1. ScTaO4 [P21/c]: r²SCAN+rVV10 calculated energy gap 4.14 eV
2. Zr₂FeB₂ [#127]: MS2 magnetic moment per atom 0.00 μ_B/atom
3. In₂ScAlAs₄ [#156]: GGA-PBE calculated energy gap 0.59 eV
4. Pb2HfO4 [I4/mmm], at 4 GPa: HSE06@PBE calculated energy gap 2.78 eV
5. MgSiPAs [R3m], +3% biaxial strain in the (0001) plane, other dimensions held: AM05 calculated energy gap 0.00 eV
6. ordered Ta₀.₅Nb₀.₅Co₂ [#166]: GGA-PBEsol N(E) within ~0.4 eV of EF 1.459 states/eV per atom, spin polarization P close to the Fermi level -3.01 %, highest spin magnetic moment among all atomic sites 0.143 μ_B
7. Ni2GeSi [P21/m], at 2.5 GPa: GGA-PBEsol N(E) within ~0.2 eV of EF 0.282 states/eV per atom
8. lanthanum lutetium oxide (LaLuO₃) [#167]: GGA-PBEsol electron band mass 0.60 m_e
9. La₂Sb [#139], (001) in-plane biaxial strain of +0.8%: GGA-PBE N(E) within ~0.2 eV of EF 1.327 states/eV per atom, strain energy per atom 1.243 meV per atom, mean in-plane stress σ∥ (positive = tensile) 0.730 GPa
10. 2H-aluminum phosphide, (112̄0) in-plane biaxial strain of -3.6%: MACE-MPA-0+D3(BJ) (machine-learned potential) lowest Γ-point phonon frequency excluding acoustic modes (imaginary reported as negative) 95.86 cm^-1
11. YBiO₄ [#141]: MACE-MPA-0 (machine-learned potential) bulk modulus 98 GPa
12. tungsten trioxide (WO₃) [#63], uniaxial [100] strain of -3%: GGA-PBE atomic volume 14.2 Å^3/atom [expt.: unstrained WO3 (P21/c): volume 13.24 Å³/atom (diffraction)]
13. ZrTiS₂Se₂ [#156], (0001) in-plane biaxial strain of -4.5%, no out-of-plane cell relaxation: PBE+D3(BJ) ⟨dNN⟩ 2.494 Å, minimum first-shell distance around Zr 2.496 Å, distance from zirconium to the furthest atom in its first coordination sphere 2.643 Å
14. marcasite iron disulfide: GGA-PBE atomic volume 13.6 Å^3/atom [expt.: volume 13.61 Å³/atom (diffraction)]
15. InGaAlN₃ [#44]: GGA-PBEsol distance from nitrogen to the furthest atom in its first coordination sphere 2.135 Å
16. ordered Ge₀.₂₅Si₀.₇₅O₂ [#5]: LAK (remark: doubtful: it includes the strain energy of another functional's geometry) formation energy -2.75 eV per atom
17. LiNiP₂O₇ [#5], (100) in-plane biaxial strain of +1.6%: r²SCAN highest spin magnetic moment among all atomic sites 1.036 μ_B, strain energy per atom 3.620 meV per atom, mean in-plane stress σ∥ (positive = tensile) 3.507 GPa, N(E) within ~0.4 eV of EF 0.328 states/eV per atom, spin polarization P close to the Fermi level 15.57 %
18. Cd₄SSe₂Te [#6], uniaxial [010] strain of +1.5%: HSE06@PBE calculated energy gap 1.01 eV
19. tetragonal hafnium oxide: GW (G0W0 from PBE) calculated energy gap 6.15 eV [expt.: HfO2 (phase not stated): band gap 5.5 eV (bulk)]
20. ordered W₀.₅Mo₀.₅Se₂ [#59], uniaxial [001] strain of -3%: PBE+D3(BJ) strain energy per atom 10.88 meV per atom, applied uniaxial stress (σ > 0 for tension) -5.990 GPa
21. CuTi [#63], lattice parameters set to CuZr values: GGA-PBE (remark: doubtful) average Fermi velocity 1.652 10⁵ m/s
22. MoCoNi [#156]: PET-OMat-S (machine-learned potential) atomic volume 12.6 Å^3/atom
23. Al₃Cu [#139]: GGA-PBE density 3.945 g/cm^3, ⟨dNN⟩ 2.776 Å, lattice parameter a 3.927 Å, lattice parameter c 7.889 Å, ⟨dNN⟩ (Al site, 12-fold coordination) 2.781 Å
24. Hf₄NbN₅ [#139]: PET-OMat-S (machine-learned potential) elastic stiffness c44 89.97 GPa, ν (Hill average) 0.289, polycrystalline longitudinal elastic wave velocity vl 5.861 km s⁻¹, transverse acoustic velocity vT in polycrystalline form 3.195 km s⁻¹, Debye characteristic temperature from elastic data 469.4 K